First-principles data

Task: estimate the EAM (force field) result for fcc Al.
Answer: volume 16.6 Å³ per atom
Measurements on Al (Fm-3m) find a volume of 16.60 Å³/atom (diffraction).

Q: What does HSE06 hybrid DFT give for orthorhombic FeV₅ in Cmmm (remark: without LO-TO splitting)?
A: The top optical phonon is 329 cm⁻¹.

Task: estimate the r2SCAN meta-GGA result for orthorhombic ordered In₀.₄Al₀.₆P₀.₈Sb₀.₂ in Imm2 (remark: doubtful).
Answer: mean electron mass 0.35 electron masses

Q: What does r2SCAN meta-GGA give for monoclinic Mg₂O₆Sn₃Zn in Cm?
A: The calculated smallest direct gap is 2.236 eV.

Q: What does HSE06 hybrid DFT give for triclinic ordered Ba₂HgAs₀.₅P₁.₅ in P1 (Cm ordering, 31% unlike pairs)?
A: The energy relative to the Cm order with 44% unlike pairs is 6.805 meV/atom.

Q: What does HSE06 hybrid DFT give for monoclinic FNa₂S₂V in C2/m (under 8 GPa pressure) (remark: doubtful: it relaxed to a cell whose proportions differ from the given one's by over 8%)?
A: The volume is 14.7 Å³ per atom.

Q: What does HSE06 hybrid DFT give for tetragonal ordered Hg₀.₆Zn₀.₄S in I4̄m2 (uniaxial strain ∥ [001]: +0.5%)?
A: The volume is 23.5 Å³ per atom.

Task: estimate the TM result for Ti7Mn2 in C2/m.
Answer: calculated band gap 0.00 eV